- tetragonal Mo₂CrSi₆ in No. 139: r²SCAN shear modulus 193.3 GPa, Young's modulus 447 GPa
- tetragonal Fe₂Co₄AlSi in No. 123, transition: Curie: PBE force theorem, Monte Carlo Curie temperature by the force theorem 1167 K
- monoclinic cobalt diphosphide in No. 14: HSE06 computed least direct gap 0.77 eV; vs observed: band gap = 0.34 eV (powder, temperature dependence of resistivity)
- monoclinic FeWCl₅ in No. 12: r²SCAN+U largest atomic moment 3.57 μB, magnetisation 0.00 T, lead of parallel spins over the best other order -12 meV per magnetic atom
- CsKTe in P4/nmm: PBE energy of formation -1.0 eV/atom
- cubic Pa₃P₄ in No. 220: r²SCAN computed band gap 0.0 eV
- tetragonal CoMnS₂ in No. 122: r²SCAN energy of formation -0.8 eV/atom
- orthorhombic Cs₂KU₂Si₄O₁₄ in No. 65: r²SCAN volume 16 Å³/atom; vs observed: volume = 16.42 Å³/atom (296 K, diffraction)
- Ga2HfO4 in P2/m: PBEsol, Reuss's bound at 300 K Reuss bulk modulus at 300 K by PBEsol 111 GPa
- orthorhombic barium zirconium selenide in No. 36: r²SCAN+rVV10 net moment 0.0 μB/atom
- PtPb2 in I4/mcm: PBE density 13.73 g/cm³, cohesive energy 3.95 eV/atom, states at Fermi level 0.54 per eV per atom
- Pu2Mo3Si4 in P21/c: r²SCAN largest atomic moment 4.62 μB, magnetisation 0.73 T, size of the spin polarisation at Fermi level 47 %, lead of parallel spins over the best other order 22 meV per magnetic atom
- MnFe2TcO6 in Pc, transition: Néel: r²SCAN linear response, Monte Carlo Néel temperature by linear response 714 K
- cubic double perovskite Sr₂CrOsO₆: r²SCAN+rVV10 density 7.25 g/cm³, energy above competing phases -88 meV/atom, cohesive energy 5.82 eV/atom
- Cu2CdHfTe4 in P-42m: HSEsol volume 30 Å³/atom
- rhombohedral Li₂IrGa in No. 166: r²SCAN volume 13 Å³/atom; vs observed: Li2IrGa (Fm-3m): volume = 13.77 Å³/atom (diffraction)